Sn$_3$Si$_5$ [Cm, monoclinic] | PBEsol | cell volume per atom 25 A^3/atom
MgCd4O5 [I-4m2] | PET-OMat-S (machine-learned potential) | cell volume per atom 16 A^3/atom
NbWSe$_2$Te$_2$ [P3m1, trigonal] | LDA (VWN) (remark: doubtful) | average DOS within approximately ±0.4 eV of the Fermi level 0.479 states/eV per atom
RbCaInP$_2$ [P$\bar{4}$m2, tetragonal], +1.2% biaxial strain parallel to (001) | MACE-MPA-0 (machine-learned potential) | cell volume per atom 35 A^3/atom
Hf$_4$PtS$_8$TeSe, isolated sheet, in-plane ε$_{xx}$ = ε$_{yy}$ = +0.75% | HSE06@PBE | theoretical minimum direct band gap 0.921 eV
NaCrTeS$_4$ [P2/m, monoclinic] | PBE | heat of formation -0.5 eV per atom
CoCu [Fd$\bar{3}$m, cubic] | PET-OMat-S (machine-learned potential) | transverse wave speed c$_T$ in a polycrystalline solid 2.805 km s⁻¹ | elastic-constant Debye temperature T$_D$ 416.6 K
NaBiV2O7 [C2] | PET-OMAD-S (machine-learned potential) | bulk modulus K 44 GPa
MoReSe$_4$ [P$\bar{6}$m2, hexagonal] | rev-vdW-DF2 | average DOS within approximately ±0.2 eV of the Fermi level 0.592 states/eV per atom | spin polarization near the Fermi level 9.77 % | largest atomic spin magnetic moment 0.286 μ_B
rock-salt LiBr [Fm-3m], +5.4% shear strain between [001] and [110] | PET-OMat-S (machine-learned potential) | lowest optical phonon frequency at Γ (imaginary shown as negative) 136.8 cm⁻¹
Ho$_5$Ni$_2$Bi [I4/mcm, tetragonal] | PBE | lattice parameter a 7.645 Å | cell length c 13.49 Å
ZrPtSi2 [Pmn21] | PET-OMat-S (machine-learned potential) | bulk modulus K 151 GPa
LaNi$_2$P$_2$ [I4/mmm, tetragonal] | PBE | cell volume per atom 16 A^3/atom [measured: volume 15.47 Å³/atom (diffraction)]
Ru4GeSi [P-6m2] | PBE | average DOS within approximately ±0.2 eV of the Fermi level 1.276 states/eV per atom | spin polarization near the Fermi level -27.48 % | largest atomic spin magnetic moment 0.496 μ_B
NbW$_3$S$_8$ [P$\bar{6}$m2, hexagonal] | optB88-vdW | theoretical energy band gap 0.0 eV
Ti$_3$Mo$_3$Al$_2$C$_4$ [P$\bar{3}$m1, trigonal], at 8 gigapascals | PBEsol | cell volume per atom 12 A^3/atom
Ba$_2$BiTaO$_6$ [Fm$\bar{3}$m, cubic], lattice fixed to that of Pb$_2$BiTaO$_6$ | HSE06@PBE | theoretical energy band gap 3.6 eV [measured: Ba2BiTaO6 (R-3): band gap 3.2 eV (film, 40 nm, optical absorption)]
FePt$_2$Ni [P4/mmm, tetragonal] | r²SCAN | magnetic moment 1.3 μ_B/atom
ReMoO$_6$ [P6/mmm, hexagonal], +1% biaxial strain parallel to (10$\bar{1}$0) | PET-MAD-S 1.6 (machine-learned potential) | cell volume per atom 15 A^3/atom
HfZrSnSe6 [P3m1] | rev-vdW-DF2 (remark: doubtful: the gap is so narrow that the bands may be inverted) | effective mass of electrons 0.41 mₑ
PbTiS$_3$ [Pm$\bar{3}$m, cubic] | PET-OMat-S (machine-learned potential) | cell volume per atom 22 A^3/atom
YLuCl6, sheet, +0.75% biaxial strain in its plane | PBEsol | ⟨d$_{NN}$⟩ 2.585 Å | thickness d from the bottommost to the topmost atom 2.944 Å | d$_{min}$(Cl–first shell) 2.579 Å | largest Cl–ligand distance in the first coordination shell 2.630 Å
HfZr$_2$SnS$_8$ [I$\bar{4}$, tetragonal], at 4 gigapascals | PBEsol | relative volume variation -3.615 %
YSc$_4$N$_5$ [C2/m, monoclinic] | PET-OMAD-S (machine-learned potential) | cell volume per atom 12 A^3/atom
SnW$_2$MoS$_8$ [P3m1, trigonal] | GFN1-xTB (tight binding) (remark: doubtful: it relaxed to a cell whose proportions differ from the given one's by over 8%) | bulk modulus K 69 GPa
LuGa$_3$O$_6$ [Cm, monoclinic] | HSEsol | theoretical energy band gap 3.8 eV
Zn2SnGeO6 [R3] | rigid-ion Morse (force field) | bulk modulus K 210 GPa
Pd$_3$Cu$_3$Sn$_2$ [R$\bar{3}$m, rhombohedral] | PBEsol (remark: doubtful: it includes the strain energy of another functional's geometry) | heat of formation -0.2 eV per atom
TiRuIrAl [P4mm, tetragonal], [110] axis strained uniaxially by +1% | HSE06 | theoretical energy band gap 0.0 eV
YbO [Fm-3m] | PBE+D3(BJ)-ATM | theoretical energy band gap 0.0 eV [measured: YbO (Fm-3m): band gap 0.25 eV (film, optical absorption)]
zinc-blende SiGe, +2% [111] uniaxial strain, lateral dimensions fixed | PET-OMAD-S (machine-learned potential) | strain energy E$_s$ 4.210 meV per atom | longitudinal stress in uniaxial tension (+) or compression (−) 3.056 GPa
Ga2NBr [P3m1] | rVV10 | heat of formation -0.3 eV per atom